{"compound": "SnCdS2", "space_group": "P4mm", "system": "at 2 GPa", "method": "rVV10", "calculated E_gap [eV]": 0.0}
{"compound": "monoclinic ruthenium cobalt silicide (RuCo3Si8)", "space_group": "C2/m", "system": "pressurized to 4.5 GPa", "method": "revTPSS", "V/N [Å³/atom]": 13}
{"compound": "trigonal CdCl2 (cadmium dichloride)", "space_group": "P-3m1", "method": "PBE+D3", "orientationally averaged electronic relative permittivity ε_r,∞": 3.491, "direction-averaged n(0)": 1.869, "birefringence Δn (n_e − n_o)": -0.177, "experiment": "CdCl2 (R-3m): refractive index = 1.714 (at 589 nm, least principal value)"}
{"compound": "tetragonal indium zinc arsenide (InZn4As3)", "space_group": "P4/mmm", "method": "PET-OMAD-S (machine-learned potential)", "softest optical mode frequency at q = 0 (negative if unstable) [cm-1]": 12.05}
{"compound": "HfSiC2", "space_group": "P63mc", "system": "+1.5% biaxial strain in the (0001) plane, other dimensions held", "method": "HSE06@PBE", "calculated direct gap E_g,dir [eV]": 1.953}
{"compound": "GeSb", "space_group": "Fm-3m", "system": "+3% biaxial strain in the (001) plane", "method": "PET-OMAD-S (machine-learned potential)", "strain-induced change in total energy [meV per atom]": 20.19, "average in-plane normal stress (+ tensile, − compressive) [GPa]": 4.084}
{"compound": "monoclinic platinum ruthenium nickel silicide (PtRuNi2Si4)", "space_group": "Pm", "system": "biaxial ε_∥ = +0.8%, (001) plane", "method": "r2SCAN", "DOS within ~0.2 eV of E_F [states/eV per atom]": 0.283, "strain-induced change in total energy [meV per atom]": 1.598, "average in-plane normal stress (+ tensile, − compressive) [GPa]": 2.436}
{"compound": "tetragonal cesium tantalum niobium oxide (Cs2TaNbO6)", "space_group": "P4/mmm", "method": "SevenNet-l3i5 (machine-learned potential)", "remark": "without LO-TO splitting", "maximum zone-center phonon frequency (no LO-TO splitting) [cm-1]": 597}
{"compound": "Ge2S3Se", "space_group": "P3m1", "method": "PBE+D3(BJ)", "V/N [Å³/atom]": 20}
{"compound": "zincblende magnesium telluride", "system": "pressurized to 3 GPa", "method": "MACE-MPA-0 (machine-learned potential)", "V/N [Å³/atom]": 32, "experiment": "MgTe (P63mc) at ambient pressure: volume = 33.00 Å³/atom (diffraction)"}
{"compound": "orthorhombic InAlPAs", "space_group": "Pmm2", "method": "MACE-MPA-0 (machine-learned potential)", "enthalpy of formation [eV atom⁻¹]": -0.4}
{"compound": "RuSe2", "space_group": "Pnnm", "system": "on the lattice of FeSe2", "method": "PBE", "softest optical mode frequency at q = 0 (negative if unstable) [cm-1]": 126.6}
{"compound": "V3S4Se2", "space_group": "P-3m1", "method": "PBE+D2", "remark": "doubtful", "magnetization M [μ_B/atom]": 0.0}
{"compound": "Ta6NbC7", "space_group": "Immm", "system": "+2% biaxial strain in the (010) plane, other dimensions held", "method": "r2SCAN", "average nearest-neighbor distance ⟨d_NN⟩ [Å]": 2.235, "min. Ta–1NN distance [Å]": 2.235, "maximum distance from Ta to its first-shell neighbors [Å]": 2.286}
{"compound": "trigonal InB3Al2N6", "space_group": "P3m1", "method": "PET-OMAD-S (machine-learned potential)", "V/N [Å³/atom]": 9}
{"compound": "orthorhombic intermetallic TiRhAl2", "space_group": "Pmc21", "method": "vdW-DF-C09", "remark": "doubtful: it includes the strain energy of another functional's geometry", "enthalpy of formation [eV atom⁻¹]": -0.6}